Computed values

With r2SCAN+rVV10, we obtain for W₈TaGaSe₃S₁₅ in P3m1 a formation energy per atom of -0.8 eV per atom.
With r2SCAN+U, we obtain for MnSi₂O₅ in C2/c a formation energy per atom of -2.8 eV per atom.
Calculations on calcium zinc beryllium oxide (Ca₁₅Zn₄BeO₂₀) in P1 with r2SCANh yield a formation energy per atom of -2.8 eV per atom.
Calculations on BaS in Cmcm with HSE06+D3 yield a formation energy per atom of -2.3 eV per atom. In experiments on BaS (Fm-3m), the formation enthalpy is -460 kJ/mol, or -2.384 eV/atom (298 K, tabulated standard enthalpy).
With r2SCAN, we obtain for calcium molybdenum oxide (Ca₂Mo₃O₈) in P6₃mc a formation energy per atom of -2.5 eV per atom.
With r2SCAN, we obtain for the La-Pt compound La₂Pt in Pnma a formation energy per atom of -0.9 eV per atom.
With HSE06, we obtain for barium indium oxide (BaIn₂O₄) in Fd3̄m a formation energy per atom of -1.9 eV per atom.
Calculations on Sc₃₄SrO₃N₃₂ in I4/m with r2SCAN yield a formation energy per atom of -2.3 eV per atom.
Calculations on Bi₅Co₄Zr₄Y₂K₃Se₂ in R3m with r2SCAN+rVV10 yield a formation energy per atom of -0.7 eV per atom.
Calculations on NaBiS2 in C2/c with r2SCAN yield a formation energy per atom of -0.9 eV per atom.
Calculations on Zn₃Be₁₂Cu₈Ti₂Sc₄ in I4/mmm with r2SCAN yield a formation energy per atom of -0.2 eV per atom.
Calculations on TaMgYCaO₆ in Pc with r2SCAN yield a formation energy per atom of -3.4 eV per atom.
With r2SCAN+rVV10, we obtain for silver gold tantalum telluride (AgAu₂TaTe₄) in P3m1 a formation energy per atom of 0.0 eV per atom.
Calculations on the Ba-Ir-Al compound Ba₂Ir₉Al₉ in P4/nmm with r2SCAN yield a formation energy per atom of -0.9 eV per atom.
Calculations on ZrGaGe2 in Cmcm with r2SCAN yield a formation energy per atom of -0.4 eV per atom.
With r2SCAN, we obtain for the K-Nb-Ni-Bi compound KNb₂Ni₈Bi₂ in I4/mmm a formation energy per atom of -0.2 eV per atom.
With r2SCAN+rVV10, we obtain for LiScU2O4Cl8 in C2/m a formation energy per atom of -2.5 eV per atom.
With r2SCAN+D4, we obtain for GeSe in Pmn2₁ a formation energy per atom of -0.2 eV per atom. When GeSe (Pnma) is measured, the formation enthalpy is -50.3 kJ/mol (298.15 K).
With HSE06, we obtain for lithium copper aluminum oxide (Li₁₅CuAl₁₆O₃₂) in R3̄m a formation energy per atom of -2.8 eV per atom.
With r2SCAN+rVV10, we obtain for calcium tin selenide (CaSnSe₂) in R3̄m a formation energy per atom of -1.3 eV per atom.
With r2SCAN+rVV10, we obtain for TiOF in P4/mmm a formation energy per atom of -3.4 eV per atom.
With r2SCAN, we obtain for hafnium zirconium nitride (Hf₂ZrN₄) in Cmcm a formation energy per atom of -1.9 eV per atom.
Calculations on cesium copper thorium telluride (CsCuThTe₃) in Cmcm with HSE06 yield a formation energy per atom of -1.2 eV per atom.
With r2SCAN, we obtain for γ′-V₂O₅ in Pnma a formation energy per atom of -2.4 eV per atom. Measurements on V2O5 (Pmmn) find a formation enthalpy of -1550 kJ/mol (298 K, Kubaschewski thermochemical tables).
With r2SCAN, we obtain for Ag3HgRu4O12 in R3m a formation energy per atom of -0.8 eV per atom.
Calculations on PtGe₃O₈ in Pnn2 with r2SCAN yield a formation energy per atom of -1.5 eV per atom.
Calculations on Sc₂KAsS₂ in P3̄m1 with r2SCAN+rVV10 yield a formation energy per atom of -1.9 eV per atom.
Calculations on gallium niobium selenide (GaNb₄Se₈) in R3m with r2SCAN yield a formation energy per atom of -1.0 eV per atom.
With r2SCAN, we obtain for the Na-Fe-Pt compound NaFePt₂ in Pnma a formation energy per atom of -0.1 eV per atom.
With PBEsol, we obtain for CsIrPtSiAs in Imm2 a formation energy per atom of -0.5 eV per atom.
Calculations on WTi₃C₃N in Pm3̄m with r2SCAN yield a formation energy per atom of -1.0 eV per atom.
With r2SCAN, we obtain for MgRuSb in F-43m a formation energy per atom of -0.2 eV per atom.